Computed values

BN, ultrathin sheet by PBEsol → theoretical band gap 4.65 eV
In2AlSb3 (C2221) by vdW-DF-cx → volume 33.5 Å³/atom
SnSi2Ge3 (P3m1), (0001)-plane biaxial strain: +1%, cell clamped out of plane by optB88-vdW → density of states within about 0.2 eV of the Fermi level 0.037 states/eV per atom
face-centered cubic Pt by LDA → volume 14.9 Å³/atom; vs experimental value: volume = 15.09 Å³/atom (diffraction)
hexagonal YAlO3 (P63/mmc) by HSE06@PBE → theoretical smallest direct gap 5.764 eV
PbSnI4, ultrathin sheet by PBE → energy of formation -0.74 eV/atom
KNbH3 (Pm-3m) by PET-OMAD-S (machine-learned potential) → volume 12.2 Å³/atom
Cs2NaBiI6 (I4/mmm) by PET-OMat-S (machine-learned potential) → volume 49.2 Å³/atom